compound  symmetry  case  method  remark  result  experiment
Ge3Si  No. 156  -1% [0001] uniaxial strain  PET-MAD-S 1.6 (machine-learned potential)  -  E(ε) − E(0) 1.041 meV atom⁻¹; uniaxial stress (+ tensile, − compressive) -1.522 GPa  -
Cu2InSn  No. 123  -  PET-OMat-S (machine-learned potential)  doubtful: it relaxed to a cell whose proportions differ from the given one's by over 8%  mean atomic volume 18.3 A^3/atom  -
InGa3SeS3  No. 156  -1% [0001] uniaxial strain  r2SCAN0  -  calculated E_g^dir 2.933 eV  -
FeCoNi  No. 156  -  MACE-MPA-0 (machine-learned potential)  -  Voigt–Reuss–Hill shear modulus 65.64 GPa; Hill Young's modulus E_H 173.6 GPa; elastic stiffness constant C11 278.3 GPa; elastic stiffness constant C12 114.3 GPa; elastic stiffness constant C13 92.32 GPa; elastic stiffness constant C33 309.9 GPa  FeCoNi (alloy, Fm-3m): Young's modulus = 174 GPa (isotropic average from single-crystal sound velocities); FeCoNi (fcc, Fm-3m): shear modulus = 62.1 GPa